| Crystal | Space group | experimental value | Theory | Formation energy [eV per atom] |
|---|---|---|---|---|
| In₁₁C₃N₁₅ | P31m, trigonal | - | r2SCAN | 0.01 |
| Cu₃Ac₂Sr₄Ba₆O₆N₆ | Immm, orthorhombic | - | r2SCAN | -1.65 |
| GaNbTi₃Ge₇ | Pmm2, orthorhombic | - | r2SCAN | -0.39 |
| In₃SeS₄ | Cm, monoclinic | - | r2SCAN | -0.62 |
| Y₃Si | Pnma, orthorhombic | - | r2SCAN | -0.50 |
| Al₂Ga₄Mg₃Te₁₂ | C2, monoclinic | - | r2SCAN | -0.64 |
| V2WS4 | P-1 | - | r2SCAN | -1.07 |
| Ta₂Ti₃Cu₂O₁₃ | C2/c, monoclinic | - | r2SCAN+U | -2.75 |
| LaSb₃S₆ | Pc, monoclinic | - | r2SCAN+D4 | -0.83 |
| orthorhombic perovskite PbSrO₃ | - | formation enthalpy = -949.4 kJ/mol (powder, 298.15 K, isoperibol solution calorimetry in 6M HCl) | HSE06 | -1.71 |
| PdNi₅Ta₂ | P4/mmm, tetragonal | - | PBEsol | -0.37 |
| AlGe2As | P2221 | - | r2SCAN+rVV10 | -0.13 |
| VSc₂O₅ | Cmc2₁, orthorhombic | - | r2SCAN+rVV10 | -3.39 |
| Hg4Ti6Ta4O25 | P-1 | - | r2SCANh | -2.70 |
| Pd₁₇Sr₇ | P4̄3m, cubic | - | r2SCAN | -0.59 |
| Ca2NF | I41/amd | - | r2SCAN | -2.27 |
| PtCuKS₃ | C2/m, monoclinic | - | r2SCAN | -0.67 |
| La₈O₁₀F₃ | R3̄m, rhombohedral | - | r2SCAN | -3.78 |
| CrBaKO₃I | P4/nmm, tetragonal | - | r2SCAN+rVV10 | -2.15 |
| Mg₆K₃Cs₄F₁₉ | I4/mmm, tetragonal | - | r2SCAN+rVV10 | -3.54 |
| HfInAgS₄ | P2/m, monoclinic | - | r2SCAN+rVV10 | -1.04 |
| Li2Ca(CO3)2·2H2O | P21/c | - | r2SCAN+rVV10 | -1.80 |
| Ba₄Mn₄P₈NO₂₇ | P1, triclinic | - | r2SCAN+U | -2.70 |
| Cu₃BSe₃ | Pnma, orthorhombic | - | HSE06+D3 | -0.11 |
| ThSb3N | P21/m | - | r2SCAN+rVV10 | -0.81 |
| Mo₃Cr₂O₁₂ | R3̄, rhombohedral | - | r2SCAN+U | -2.06 |
| VBe₄AgO₇ | P6₃mc, hexagonal | - | r2SCAN | -2.46 |
| ZnSnAs2 | P-4m2 | ZnSnAs2 (I-42d): formation enthalpy = -58.6 kJ/mol, or -0.152 eV/atom | r2SCAN+rVV10 | -0.25 |
| Zn₅IrNi₁₄N₄ | P4/m, tetragonal | - | r2SCAN | -0.15 |
| CaNi4O8 | R-3m | - | r2SCAN+U+rVV10 | -1.24 |
| LuNi | Pnma | formation enthalpy = -95 kJ/mol, or -0.49 eV per atom (give or take 0.023, by high-temperature direct synthesis calorimetry) | r2SCAN | -0.44 |
| ErRh3Si2 | Cccm | - | r2SCAN | -1.11 |